DFT results

[PBEsol] rocksalt BaTe in Fm-3m, #225, ε_biax = +1% in the (001) plane: Voigt-Reuss-Hill Poisson ratio ν_VRH = 0.254, longitudinal acoustic velocity (polycrystalline average) = 3.210 km/s, S-wave velocity of the polycrystalline material = 1.843 km/s, elastic-constant Debye temperature T_D = 174.4 K
[GFN1-xTB (tight binding)] zinc-blende AlAs in F-43m, +1.6% biaxial strain in the (111) plane: elastic strain energy = 4.151 meV/atom, ⟨σ_∥⟩ (tension positive) = 1.905 GPa
[LDA] half-Heusler ScNiSb in F-43m, #216, +2.4% strain applied along the [001] axis: elastic strain energy = 6.145 meV/atom, longitudinal stress in uniaxial tension (+) or compression (−) = 4.526 GPa
[LDA] In3PSb2 in Imm2 (remark: without LO-TO splitting): ω_max(Γ) = 310 cm^-1
[PBE] cubic antiperovskite Sr3NBi: calculated electronic band gap = 0.32 eV [experiment: band gap = 0.89 eV (powder, diffuse reflectance)]
[PBEsol] NaSbF6 in Fm-3m, #225, under 2.5 GPa pressure: lowest q = 0 optical phonon frequency ν_opt (minus sign if imaginary) = -65.94 cm^-1
[PBEsol] AgInSe2 in R-3m, #166: elastic tensor component C13 = 58.73 GPa, elastic tensor component C33 = 99.48 GPa, elastic tensor component C44 = 12.98 GPa, Voigt-Reuss-Hill Poisson ratio ν_VRH = 0.380, longitudinal acoustic velocity (polycrystalline average) = 3.712 km/s, S-wave velocity of the polycrystalline material = 1.634 km/s [experiment: AgInSe2 (tetragonal chalcopyrite, I-42d): longitudinal speed of sound = 3.296 km/s (ceramic, ultrasonic resonance interference), transverse speed of sound = 1.515 km/s (ceramic, ultrasonic resonance interference)]
[LDA] CuAu-ordered InGaSb2 in P-4m2: cell volume per atom = 30.5 Å^3/atom